Simulation summary

Crystal & Symmetry & System & Method & Cell volume per atom [Å³/atom] & experiment \\
\hline
ZrGeSi$_2$O$_8$ & C2/m & - & DFT (r2SCAN) & 9.4 & - \\
PbHf$_2$SiO$_8$ & P2 & - & MS2 & 11.2 & - \\
ordered Mg$_{0.5}$Cd$_{0.5}$S$_{0.75}$Se$_{0.25}$ & Cmmm & biaxially strained by +1% in the (010) plane & PET-OMAD-S (machine-learned potential) & 19.6 & - \\
Ba2SrTi3O9 & P4/mmm & -3% uniaxial strain along [100] & DFT-PBEsol & 12.1 & - \\
In4S3Se3 & P2/m & - & r2SCAN+D3(BJ) & 24.3 & - \\
ordered In$_{0.5}$Ga$_{0.5}$N & P3m1 & - & GFN1-xTB (tight binding) & 15.0 & - \\
PdNi3Ge4 & Pm & -1.6% biaxial strain in the (010) plane & DFT-PBEsol & 13.6 & - \\
CuBiO3 & R-3c & at 6 GPa & PBE+D3 & 13.0 & - \\
Cr3Si-type Nb$_3$Al & - & - & DFT (r2SCAN) & 17.4 & - \\
Al2AsN & P4/mmm & -3% uniaxial strain along [100] & DFT (LDA) & 13.1 & - \\
Cd6SSe5 & P3m1 & - & DFT-PBE & 28.9 & - \\
In$_2$O$_3$ & C2/m & - & DFT-PBEsol & 13.2 & In2O3 (R-3c): volume 12.61 Å³/atom (diffraction) \\
ordered PdNi$_3$Ge$_{3.5}$Si$_{0.5}$ & Pm & - & SevenNet-0 (machine-learned potential) & 14.2 & - \\
LaScB$_2$O$_6$ & R-3 & under uniaxial strain of +0.75% in the [11-20] direction & DFT (r2SCAN) & 11.9 & - \\
InSn & Cmme & 1 GPa & rev-vdW-DF2 & 27.9 & - \\
Ti$_3$MoAl$_8$ & Imm2 & under uniaxial strain of -3% in the [100] direction & DFT-PBEsol & 15.2 & - \\